Calculated properties

6H-silicon carbide (P6_3mc, hexagonal) by HSE06@PBE => calculated bandgap energy 2.9 eV [expt.: band gap 3.0 eV (6H, indirect)]
tantala (Pmmn, orthorhombic), ε_biax = +0.75% in the (001) plane by DFT (LDA) => calculated bandgap energy 2.0 eV [expt.: unstrained Ta2O5 (phase not stated): band gap 4.0 eV (approximate)]
Sn2SSe (R-3m, rhombohedral) by DFT-PBE => Hill shear modulus 30.33 GPa, Young's modulus E in the Hill approximation 75.81 GPa, elastic constant C11 88.87 GPa, elastic constant C12 25.91 GPa, elastic constant C13 37.18 GPa, elastic constant C33 76.14 GPa
TiWCN (P3m1, trigonal) by hybrid DFT (HSE06) => highest spin magnetic moment among all atomic sites 0.788 μB
CoIrNi2Ge4 (Pm) by DFT-PBEsol => volume per atom 14 Å^3/atom
Sn2SeTe (R-3m), at 3 GPa by DFT-PBEsol => ΔV/V -5.154 %
Mg2PCl (P-4m2) by DFT-PBE => volume per atom 28 Å^3/atom
SnGeC2 (Cm, monoclinic), ε_biax = +1% in the (001) plane by DFT-PBEsol => hole effective mass (harmonic mean over directions) 0.375 m_0, E(ε) − E(0) 3.176 meV/atom, mean in-plane stress σ∥ (positive = tensile) 3.887 GPa
Pt4GeSi (P-6m2, hexagonal) by DFT-PBE => DOS near EF (about ±0.2 eV) 0.448 states/eV per atom
Al2WMo (C2/m, monoclinic), +2% biaxial (001) strain at constant perpendicular cell length by rev-vdW-DF2 => DOS near EF (about ±0.2 eV) 0.529 states/eV per atom, ⟨vF⟩ 6.244 10⁵ m/s
RhAuCu2Zn4 (Pmmm, orthorhombic) by DFT-PBEsol => formation enthalpy -0.2 eV per atom
Ca2In2O5 (Ima2, orthorhombic), +1% biaxial (001) strain at constant perpendicular cell length by DFT (r2SCAN) => electron band mass 0.34 m_0
Mg2Pb2Se3Te (P3m1, trigonal) by PET-MAD-S 1.6 (machine-learned potential) => lowest optical phonon frequency at Γ (imaginary shown as negative) -25.52 cm-1
BaSrIrO4 (I4mm, tetragonal), ε_biax = +2.4% in the (001) plane by SevenNet-l3i5 (machine-learned potential) => E(ε) − E(0) 9.986 meV/atom, mean in-plane stress σ∥ (positive = tensile) 3.999 GPa
Mg2Fe2SnSb (Pnma, orthorhombic) by DFT-PBE => formation enthalpy 0.0 eV per atom
α-Sn (Fd-3m) by SevenNet-0 (machine-learned potential) => volume per atom 37 Å^3/atom [expt.: volume 34.19 Å³/atom (diffraction)]
CoAu2Cu (C2/m, monoclinic), at a pressure of 12 GPa by DFT-PBEsol => a-axis lattice constant 8.494 Å, b lattice parameter 2.693 Å, c 4.790 Å, ρ 15.89 g/cc, mean nearest-neighbor separation 2.608 Å, shortest Co–neighbor distance in the first coordination shell 2.611 Å
LaNi3Pb2 (P6/mmm, hexagonal), at a pressure of 3 GPa by DFT-PBE => volume per atom 20 Å^3/atom
In2NiSn (Fm-3m, cubic) by DFT-PBE => lowest optical phonon frequency at Γ (imaginary shown as negative) -67.91 cm-1
Fe5Co3Ni2 (P4/mmm, tetragonal) by DFT-PBE (remark: doubtful: it includes the strain energy of another functional's geometry) => formation enthalpy 0.1 eV per atom
TiW (Cmmm, orthorhombic), ε_biax = -1% in the (001) plane by EAM (force field) => E(ε) − E(0) 4.076 meV/atom, mean in-plane stress σ∥ (positive = tensile) -3.957 GPa
CdI2-type rhodium ditelluride by PET-OMat-S (machine-learned potential) (remark: without LO-TO splitting) => maximum zone-center phonon frequency (no LO-TO splitting) 184 cm-1
B2NP (R3m, rhombohedral) by PET-MAD-S 1.6 (machine-learned potential) (remark: without LO-TO splitting) => maximum zone-center phonon frequency (no LO-TO splitting) 1010 cm-1
vanadium(V) oxide (Pbam, orthorhombic), at a pressure of 10 GPa by DFT-PBEsol => calculated bandgap energy 0.6 eV [expt.: V2O5 (phase not stated): optical gap 2.2 eV (undoped)]